Simulation summary

NaSrHg2Pb2 (space group P-6m2, no. 187) by PBEsol -> room-temperature resistivity 41 μΩ-cm
FeGeS (space group P21/c, no. 14) by r²SCAN -> optical dielectric constant 21.14, min. optical phonon freq. 120 cm-1, maximum phonon frequency ω_max at Γ (with NAC) 427 cm-1, greatest of the three principal refractive indices 4.82, mean Born effective charge Z* of iron -5.26 e
KAsS2 (space group Cc, no. 9) by r²SCAN+rVV10 -> formation energy from the elements -0.7 eV per atom
CsHgI3 (space group Pmm2, no. 25) by r²SCAN+rVV10 -> net spin moment 0.0 μB per atom
PbFCl-type YOCl by r²SCAN -> formation energy from the elements -3.4 eV per atom [experimental value: formation enthalpy -1005 kJ/mol (powder, 298 K, solution calorimetry in 4 N HCl)]
Mg2FeH6 (space group Fm-3m) by r²SCAN -> mass density 2.85 g/cm^3, signed distance to the hull of all other phases (positive above) -132 meV per atom, E_coh per atom 2.78 eV per atom [experimental value: density 2.76 g/cm³]
DyPd2Ga3 (space group P6/mmm) by isotropic Eliashberg theory in r²SCAN -> superconducting transition temperature from isotropic Eliashberg theory 1.6 K
SrAl2O4 (space group I-4, no. 82) by r²SCAN -> formation energy from the elements -3.3 eV per atom [experimental value: SrAl2O4 (P21): formation enthalpy -2325 kJ/mol (298 K, Barin's thermochemical tables)]
B2 TiRu by r²SCAN -> average volume per atom 14 A^3/atom [experimental value: volume 14.42 Å³/atom (diffraction)]
MgSnTe2 (space group P3m1, no. 156) by r²SCAN+rVV10 -> theoretical band gap Eg 1.5 eV
Pt4Be3 (space group P4/mmm, no. 123) by PBEsol -> room-temperature resistivity 3 μΩ-cm
RhSeCl (space group P63mc, no. 186), start: r²SCAN by G₀W₀@r²SCAN -> minimum direct G0W0 band gap (r2SCAN starting point) 2.25 eV, G₀W₀/r²SCAN gap difference Eg(direct) − Eg(fundamental) 0.17 eV
In2S3 (space group P-3m1, no. 164) by r²SCAN, averaged at 300 K -> direction-averaged hole mass 2.55 m_e
ordered CuTe0.5Se0.5 (space group P-4m2, no. 115) by r²SCAN -> mass density 6.20 g/cm^3, signed distance to the hull of all other phases (positive above) 9 meV per atom, E_coh per atom 3.28 eV per atom, Fermi-level density of states 0.68 per eV per atom
ZrAsTe (space group P4/nmm, no. 129) by r²SCAN+rVV10, from the optical spectrum -> Drude plasma frequency 4.36 eV
CuZnGa (space group F-43m, no. 216) by r²SCAN -> shear modulus μ 26.1 GPa, E-modulus 71.8 GPa
SrCdS2 (space group R-3m, no. 166) by r²SCAN -> net spin moment 0.0 μB per atom
BaZnO2 (space group P3121, no. 152) by r²SCAN+rVV10 (remark: without LO-TO splitting) -> maximum zone-center phonon frequency (no LO-TO splitting) 638 cm-1
Tl2Hg2ZnSe4 (space group C2/c, no. 15) by r²SCAN+rVV10 -> mass density 8.26 g/cm^3, signed distance to the hull of all other phases (positive above) 1 meV per atom, E_coh per atom 2.53 eV per atom
InI (space group Cmcm) by r²SCAN, of the electrons alone, at long wavelengths -> Δn 0.269, index of refraction 3.017
LiZnAs (space group P4/nmm, no. 129) by HSE06 -> theoretical smallest direct gap 1.70 eV [experimental value: LiZnAs (F-43m): band gap 1.5 eV (direct)]
LiIn(CO3)2 (space group C2/c, no. 15) by HSE06 -> net spin moment 0.0 μB per atom
Li2MnZr2I12 (space group P312, no. 149) by r²SCAN+rVV10 -> theoretical smallest direct gap 1.66 eV
Zr3Ta2C5 (space group R-3m, no. 166) by r²SCAN, for the best-conducting or the mean polarisation -> lowest plasmon energy ħω_p (highest-conductivity or averaged polarization) 17.61 eV
LiPd2H (space group I4/mmm, no. 139) by anisotropic Eliashberg theory in PBEsol -> Tc (aniso. Eliashberg) 0.0 K
W2ReOs4BeB2 (space group P4/mbm, no. 127), wavelength: 633, thickness: 10 by r²SCAN, from the optical spectrum -> Drude plasma frequency 3.86 eV
Cu2SO4 (space group Fddd, no. 70) by r²SCAN+D4 -> closest approach in energy of the top valence band to the next lower band around the VBM 0.00 eV, hole effective mass in the lightest direction 2.37 m_e, largest principal effective mass of holes 5.21 m_e, splitting between the top two valence bands at the VBM 0.31 eV
K2SnAs2 (space group Ibam, no. 72) by r²SCAN+rVV10 -> average volume per atom 33 A^3/atom
Sb2SiS3F4 (space group P31m) by r²SCAN+rVV10 -> average volume per atom 19 A^3/atom
SrSiS3 (space group Cmce) by r²SCAN+rVV10 -> net spin moment 0.0 μB per atom
CaMg2Ag (space group Cmcm, no. 63) by r²SCAN, from the optical spectrum -> Drude plasma frequency 5.02 eV
Hg2GeS4 (space group P-42m), temperature: 300 by r²SCAN -> r2SCAN BTE 4ph share of heat-carrying phonon scattering at T = 300 K 27 %, phonon mean free path at which the normalized cumulative κL reaches 0.5 (BTE with r2SCAN, T = 300 K) 21.0 nm